First-principles data

| Crystal | Symmetry | Case | Functional | Remark | Result | observed |
|---|---|---|---|---|---|---|
| CdZn2Te3 | Cm | Cm order with 39% unlike pairs | PET-OMat-S (machine-learned potential) | - | energy relative to the Cm order with 44% unlike pairs -2.125 meV/atom | - |
| NdLaSe₆ | - | free-standing 2D crystal | LDA | - | net moment 0.39 μB per atom | - |
| W₂CoCu | P4/mmm, no. 123 | - | r2SCAN | - | volume 13.4 Å³ per atom | - |
| Ta₅C₂N₃ | R-3m, no. 166 | - | PBE | - | density 14.67 g/cm³; mean distance to the nearest neighbour 2.206 Å; lattice constant a 3.151 Å; lattice constant c 38.35 Å; mean distance from the Ta site to its 6 nearest neighbours 2.224 Å | - |
| In2GaAlN4 | P3m1 | - | PBEsol | - | lattice constant a 3.336 Å; lattice constant c 21.84 Å; density 6.033 g/cm³; mean distance to the nearest neighbour 1.992 Å | - |
| phosphorus tribromide | P6₃, no. 173 | - | LDA | - | volume 26.3 Å³ per atom | - |
| CrNi₃ | R-3m, no. 166 | (0001) in-plane biaxial strain of -1.2% | PBEsol | - | net moment 0.27 μB per atom | - |
| alpha-AgSbS2 | C2/c | +1.5% uniaxial strain along [001] | r2SCAN | - | hole mass (harmonic mean over directions) 0.945 m_e; energy relative to the unstrained cell 0.540 meV/atom; uniaxial stress, positive in tension 0.497 GPa | - |
| NiAs-type platinum monobismuthide | P6₃/mmc, no. 194 | - | r2SCAN | - | density 14.56 g/cm³; mean distance to the nearest neighbour 2.828 Å; lattice constant a 4.383 Å; lattice constant c 5.542 Å; mean distance from the Bi site to its 6 nearest neighbours 2.885 Å | a = 4.31, c = 5.49 Å (NiAs type) |
| Al₃P₂As | I-4m2, no. 119 | - | HSE06 | - | computed band gap 2.23 eV | - |
| In2Ga2AlN5 | C2221 | - | PBE+D3 | doubtful: it includes the strain energy of another functional's geometry | energy relative to the Imm2 order -1.000 meV/atom | - |
| cubic LAO | Pm-3m, no. 221 | (001) in-plane biaxial strain of -2% | optB86b-vdW | - | lowest optical phonon at the zone centre (negative if imaginary) 160.7 cm⁻¹ | - |
| 39R-SiC | R3m | +3% biaxial strain in the (11-20) plane, other dimensions held | PBEsol | - | energy relative to the unstrained cell 31.16 meV/atom; mean in-plane stress, positive in tension 15.48 GPa | - |
| PtAu | Pm-3m, no. 221 | - | PBE | doubtful | energy relative to the CuPt type structure 87.29 meV/atom | - |
| manganese(II) sulfide | R-3m, no. 166 | - | CHGNet 0.3.0 (machine-learned potential) | - | volume 17.1 Å³ per atom | MnS (F-43m): volume 21.95 Å³/atom (diffraction) |
| cupric oxide | P4₂/mmc, no. 131 | (001) in-plane biaxial strain of +1% | MACE-MPA-0 (machine-learned potential) | - | energy relative to the unstrained cell 1.196 meV/atom; mean in-plane stress, positive in tension 1.702 GPa | - |